DFT results

| compound | space group | system | experimental value | functional | remark | result |
|---|---|---|---|---|---|---|
| Si2GeSn | #156 | Si_Ge[0], 36-site supercell, all Δμ = 0 relative to the elemental phases | - | DFT (LDA) | doubtful: it includes the strain energy of another functional's geometry | formation energy 0.2 eV |
| MgAu2TiGe2 | R3m | - | - | PET-OMat-S (machine-learned potential) | - | elastic constant C11 143.6 GPa; elastic constant C12 87.48 GPa; elastic constant C13 80.30 GPa; elastic constant C33 132.2 GPa; elastic constant C44 10.85 GPa |
| KNaGeF6 | #216 | (110) slab, 8.8-Å-thick slab | - | PET-MAD-S 1.6 (machine-learned potential) | - | surface energy 0.4 J/m² |
| Ga3YN4 | #215 | Co_Y, 1/4 substitution | - | DFT-PBEsol | doubtful | net spin moment of the cell 4 μB; largest spin moment on one atom 2.486 μB |
| HfTa2Nb2C5 | #8 | - | - | DFT-PBEsol | - | density of states within about 0.4 eV of the Fermi level 0.313 states/eV per atom |
| Ti3MoSi8 | #21 | V_Si[0] (next to 5 Si and 5 Ti), 36-site supercell, all Δμ = 0 relative to the elemental phases | - | DFT-PBEsol | - | formation energy 2.6 eV |
| TiS | #194 | (10-10) slab, 5.6-Å-thick slab | - | PET-OMAD-S (machine-learned potential) | - | surface energy 1.1 J/m² |
| Ga3P2As | #156 | (11-20) slab, 3.9-Å-thick slab | - | HSE06@PBE | - | calculated smallest direct gap 2.663 eV |
| rutile GeO2 | #136 | (110) slab, 9.5-Å-thick slab | - | SevenNet-l3i5+D3(BJ) (machine-learned potential) | - | surface energy 1.3 J/m² |
| face-centered cubic Pt | - | - | - | DFT-r2SCAN | doubtful: the average over energy may be far from the value at the Fermi level itself, and can even change the other way | density of states within about 0.4 eV of the Fermi level 1.469 states/eV per atom |
| CuO | P42/mmc | (101) surface, 10.1 Å film | - | DFT-PBEsol | - | density of states within about 0.2 eV of the Fermi level 0.598 states/eV per atom |
| NaLi3S6 | #8 | - | - | DFT-PBE | - | hole mass (harmonic mean over directions) 1.556 m_e |
| half-Heusler ZrPtSn | - | (110) slab, 6.8-Å-thick slab | - | SevenNet-l3i5+D3(BJ) (machine-learned potential) | - | surface energy 1.7 J/m² |
| LaIrNiAs2 | #129 | (100) slab, 4.4-Å-thick slab | - | DFT-PBE | - | mean distance to the nearest neighbour 2.482 Å; distance between the film's outermost nuclei 2.924 Å; shortest distance between two atoms 2.376 Å |
| MgCuO3 | #148 | V_Mg[0], cell size N_atoms = 40 | - | DFT-PBE | - | net spin moment of the cell 6 μB; largest spin moment on one atom 0.483 μB |
| Y2PS | #123 | - | - | DFT-PBE | - | density 4.562 g/cm³; mean distance to the nearest neighbour 2.795 Å; mean distance from S to its 6 nearest neighbours 2.799 Å; mean distance from P to its 6 nearest neighbours 2.799 Å |
| 2H-MoS2 | P63/mmc | Fe substituting for Mo, 1 in 8 | - | PET-OMat-S (machine-learned potential) | doubtful: it includes the strain energy of another functional's geometry | substitution energy 2.4 eV |
| rock-salt ZnO | #225 | (001) slab, 8.5-Å-thick slab | bulk ZnO (wurtzite, P63mc): band gap 3.2 eV | GLLB-SC | - | calculated band gap 2.3 eV |
| Al2AsSb | #156 | (11-20) slab, 8.4-Å-thick slab | - | DFT-PBEsol | doubtful: it includes the strain energy of another functional's geometry | surface energy 0.6 J/m² |
| InTe | #187 | ultrathin sheet, 1 monolayer | InTe (P63/mmc): band gap 2.1 eV (film, 1 layer, scanning tunnelling spectroscopy) | PBE+D3 | - | calculated band gap 1.7 eV |
| CdHgMgZnSe4 | #39 | - | - | DFT-PBE | - | hole mass (harmonic mean over directions) 0.189 m_e; energy of mixing from CdHgZn2Se4 and CdHgMg2Se4 in the Pmm2 structure 0.709 meV/atom |
| W2Re2S4TeSe3 | Pm | - | - | PBE+D3(BJ) | - | density 8.999 g/cm³; mean distance to the nearest neighbour 2.448 Å; lattice constant a 5.614 Å; lattice constant b 3.218 Å; lattice constant c 12.59 Å; β of the conventional cell 90.30 ° |
| C1b MnPtSb | - | Pt_Sb[0], 24-site supercell, all Δμ = 0 relative to the elemental phases | - | SevenNet-0 (machine-learned potential) | - | formation energy 1.3 eV |
| NbB2 | - | (11-20) thin film, thickness of about 9 Å, with substitution of the outermost Nb by Ta | - | DFT-PBE | - | work function 4.9 eV |